DFT results

B1 aluminum nitride, -3% uniaxial strain along [110] by r²SCAN => volume 8.0 Å3/atom [experiment: unstrained AlN (P63mc): volume 10.43 Å³/atom (diffraction)]
copper chromate (Cmcm, No. 63), +1.6% uniaxial strain along [100] by r²SCAN (remark: doubtful: this method may have relaxed the cell to another structure than the given one) => volume 11.7 Å3/atom
Ni<sub>2</sub>YGe (P6<sub>3</sub>/mmc, No. 194) by PET-OMat-S (machine-learned potential) (remark: without LO-TO splitting) => highest-frequency Γ mode without LO–TO splitting 237 cm⁻¹
Ag<sub>3</sub>SbTe<sub>4</sub> (C2/m, No. 12) by PET-MAD-S 1.6 (machine-learned potential) => lowest ω<sub>opt</sub>(Γ) (< 0 if imaginary) 26.25 cm⁻¹